Simulation summary

InPN2 (P3m1) by DFT-PBE → volume 15.8 Å³ per atom
rhombohedral Bi2FeAlO6 (R3), -1.5% uniaxial strain parallel to [0001] by DFT-PBEsol (remark: not the ground state) → mean transverse strain 0.239 %
orthorhombic Rh3Ni2Al2P (Pbam) by DFT-PBE → volume 12.9 Å³ per atom
cubic BaSrNiBiO6 (F-43m) by DFT-PBE (remark: doubtful: it includes the strain energy of another functional's geometry) → energy of formation -1.62 eV per atom
monoclinic ZrTi2SnS8 (C2/m) by PBE+D3(BJ) → shortest distance from Zr to its first shell of neighbours 2.531 Å, longest distance from Zr to its first shell of neighbours 2.567 Å
monoclinic barium bismuthate (C2/m) by DFT (LDA) (remark: doubtful) → density of states within about 0.2 eV of the Fermi level 0.046 states/eV per atom
wurtzite indium arsenide (P63mc) by DFT (LDA) → volume 27.5 Å³ per atom [experiment: InAs (F-43m): volume 27.79 Å³/atom (diffraction)]
W2Ru3 (I4/mmm) by PET-MAD-S 1.6 (machine-learned potential) → energy of formation 0.21 eV per atom
cubic Li3In (Fm-3m) by DFT-r2SCAN → density of states within about 0.2 eV of the Fermi level 0.381 states/eV per atom, mean Fermi velocity 8.927 10⁵ m/s
Sn3C2Ge (I-4m2) by PET-MAD-S 1.6 (machine-learned potential) → elastic constant C44 53.54 GPa
trigonal ordered InSe0.5S0.5 (P-3m1), -3% (0001) biaxial strain by PBE+D3(BJ) → volume 26.7 Å³ per atom
tetragonal SnZn2PAs (P4mm) by PET-OMat-S (machine-learned potential) → energy of formation 0.01 eV per atom
orthorhombic ordered Si0.5Ge0.5 (Pmc21) by DFT (LDA) → volume 20.6 Å³ per atom
cubic indium monotelluride (Fm-3m), -2% uniaxial strain parallel to [001] by PBE+D3(BJ) → lowest optical phonon at the zone centre (negative if imaginary) 80.84 cm⁻¹
tetragonal ZrRuNiSi2 (I-4m2) by revPBE → density of states within about 0.2 eV of the Fermi level 0.497 states/eV per atom
boron phosphide, freestanding sheet by HSE06@PBE → ionization potential 5.34 eV